DFT results

tetragonal AgCd2AlSe4 (I-42m, #121), (100) surface plane, film 15.0 angstroms in thickness by LDA -> ionization energy 5.89 eV
monoclinic Pd3AuZn (C2/c, #15), (001) surface plane, film 6.8 angstroms in thickness by r2SCAN -> average nearest-neighbour interatomic distance 2.702 Å, slab thickness between the outermost nuclei 4.752 Å, shortest interatomic distance d_min 2.645 Å
tetragonal U2PN2 (I4/mmm, #139) by HSE06 -> magnetization M 0.59 μ_B/atom
Hf5Ge3 (P63/mcm), In substituting for Ge, 1 in 12 by HSE06 -> energy of substitution 1.67 eV
Mg2ZnTe3 (Cc), (010) surface, 13.4 Å film by HSE06 -> calculated electronic band gap 3.01 eV
monoclinic ordered Zr0.5Ti0.5Se2 (P2/m, #10), Re_Ti center, sublattice concentration 1/4 by r2SCAN+D3(BJ) -> density of states N(E) averaged over approximately E_F ± 0.4 eV 0.175 states/eV per atom, spin polarization ratio near the Fermi energy -5.39 %, total spin moment m_s of the cell 2.973 μ_B, maximum atom-resolved spin moment 1.851 μ_B
tetragonal Sc2NiPtCu2Sn2 (P-4m2, #115) by PBEsol -> real part of the complex refractive index at 193 nm 1.427, extinction coefficient κ (λ = 193 nm) 2.452
Ta2NbSb (P42/mmc), Mo substituting for Nb, 1 in 8 by r2SCAN -> lattice parameter a 5.274 Å, c-axis lattice parameter 5.244 Å, average distance from the impurity site to the 14 nearest atoms 3.052 Å, relative variation of the volume per atom -0.512 %
orthorhombic MgAuCuO4 (Imma, #74), Li_Mg center, sublattice concentration 1/4 by r2SCAN+D3(BJ)-ATM+SOC (remark: doubtful: it includes the strain energy of another functional's geometry) -> energy of substitution 2.83 eV
trigonal Ta2Mo (P-3m1, #164), Nb_Ta center (next to 6 Mo and 2 Ta), sublattice concentration 1/24 by r2SCAN+SOC -> density of states N(E) averaged over approximately E_F ± 0.4 eV 0.952 states/eV per atom
Ca2PdNi3As4 (P-4m2) by HSE06 -> density of states N(E) averaged over approximately E_F ± 0.4 eV 0.414 states/eV per atom
cubic FeCo2Ga (Fm-3m, #225) by PBEsol -> calculated electronic band gap 0.00 eV; vs lab value: band gap 0 eV (metallic, no gap)
trigonal Mg2Cd4Se5Te (P3m1, #156), Zn_Mg center (next to 3 Se and 1 Te), sublattice concentration 1/8 by PET-MAD-S 1.6 (machine-learned potential) -> energy of substitution 1.38 eV
TaPt (P4/nmm), neutral Ta vacancy, 32-atom cell, Pt-rich by r2SCAN -> formation enthalpy 2.34 eV
tetragonal TiCo2Ni3Al4 (P4mm, #99), Ge_Al center (site 3 of 4), sublattice concentration 1/16 by r2SCAN -> lattice parameter a 2.824 Å, c-axis lattice parameter 14.88 Å, average distance from the impurity site to the 8 nearest atoms 2.454 Å, relative variation of the volume per atom 0.095 %
trigonal YScCu2Ga2 (P-3m1, #164), Ta_Sc center, sublattice concentration 1/6 by r2SCAN+SOC -> density of states N(E) averaged over approximately E_F ± 0.4 eV 0.504 states/eV per atom